DFT results

| Compound | Symmetry | Case | observed | Functional | Remark | Calculated band gap [eV] |
|---|---|---|---|---|---|---|
| PbS | P21/c | - | PbS (phase not stated): band gap 0.41 eV (direct, bulk) | HSE06 | - | 1.65 |
| spinel In2HgS4 | - | - | band gap 2.0 eV (spinel) | DD-r2SCANH with spin-orbit coupling | - | 1.73 |
| LaBiOS2 | R-3m | - | LaBiOS2 (layered BiS2-type, P4/nmm): band gap 1.1 eV (ceramic, 300 K, ultraviolet photoemission) | G0W0 with spin-orbit coupling | - | 1.47 |
| TaMnO2N | No. 9 | - | - | HSE06 | - | 2.75 |
| Ga4Na3KTe8 | No. 3 | - | - | r2SCAN+rVV10 | - | 1.93 |
| ZnLaCaBaO4F | No. 69 | - | - | PBE0 | - | 5.92 |
| MgCaB4C4 | No. 125 | - | - | r2SCAN+rVV10 | - | 0.95 |
| GaHf2N | No. 194 | - | - | HSE06 | - | 0.00 |
| Cs4NbAlSb4 | I222 | - | - | HSE06 | - | 0.70 |
| Ag7MnGaSn3Te4Se8 | P1 | - | - | HSE06 | - | 0.98 |
| NaBa31O31Br | I4mm | - | - | PBE0 | - | 4.12 |
| PtNaKSiTe4 | No. 140 | - | - | HSE06 | - | 1.62 |
| Ti7MgLu15SbO40 | No. 1 | - | - | r2SCANh | - | 4.23 |
| AlMgLiSi3As6 | No. 4 | start: r²SCAN | - | GW (G₀W₀@r2SCAN) | - | 1.99 |
| Pr3Sm2Ge3 | P63/mcm | - | - | PBEsol | 4f levels left out | 0.00 |
| CdSe3I2 | No. 2 | - | - | HSE06 | - | 2.12 |
| Mg4ZnO5 | C2/m | - | - | DD-r2SCANH with spin-orbit coupling | - | 7.20 |
| PdHf10C8S4 | No. 10 | - | - | r²SCAN | - | 0.00 |
| ZrMgLi2O4 | No. 119 | - | - | r²SCAN | - | 3.67 |
| CuPt-ordered Ga2AsP | R3m | - | Ga2AsP (alloy, F-43m): band gap 2.0 eV (300 K) | HSE06 | - | 1.81 |
| Na6MgS4O16 | No. 1 | - | - | HSE06 | - | 7.32 |
| Be3ZnTe4 | No. 121 | - | - | HSE06+D3 | - | 2.60 |
| Pd2AuAl | P4/nmm | - | - | r²SCAN | - | 0.00 |
| GdGe26Si26Bi | No. 160 | - | - | HSE06 | - | 0.68 |